calcite-type VBO3 (R-3c) was studied in r2SCAN+U, where its volume equals 9.0 Å³ per atom. Measurements on it find a volume of 8.64 Å³/atom (diffraction).

Within r2SCAN+rVV10, La₂SbF₃ (P3̄m1) is found to have a density of 6.60 g/cm³, an energy above competing phases of 100 meV/atom and a cohesive energy of 5.77 eV/atom.